Within GGA-PBEsol, PtRh [R-3m, #166] (under biaxial strain of -0.8% in the (0001) plane) is found to have a cell volume per atom of 14 Å³ per atom.

Al2BiO6Ti [R32, #155] was studied in GGA-PBEsol, where its cell volume per atom equals 10 Å³ per atom.

rutile TiO2 [P42/mnm] (+2.4% uniaxial strain along [001]) was studied in Buckingham (force field), where its cell volume per atom equals 10 Å³ per atom. Measurements on unstrained TiO2 (P42/mnm) find a volume of 10.41 Å³/atom (diffraction).

Within PET-OMAD-S (machine-learned potential), Pb2S4SeZn3 [R3m, #160] is found to have a cell volume per atom of 25 Å³ per atom.

Within GFN1-xTB (tight binding), fluorite-type CoSi2 (under biaxial strain of +0.8% in the (001) plane) is found to have a cell volume per atom of 14 Å³ per atom. Experiment gives unstrained CoSi2 (Fm-3m) a volume of 12.87 Å³/atom (diffraction).

MgO3Zr [P4mm, #99] was studied in MACE-MPA-0+D3(BJ) (machine-learned potential), where its cell volume per atom equals 15 Å³ per atom.

Within PET-OMat-S (machine-learned potential), Zn2Hg2S2TeSe [Pm] (-0.5% biaxial strain in the (001) plane) is found to have a cell volume per atom of 27 Å³ per atom.

Ga2In3N6Sc [C2/m, #12] (uniaxially strained by +1% along [001]) was studied in r²SCAN, where its cell volume per atom equals 11 Å³ per atom.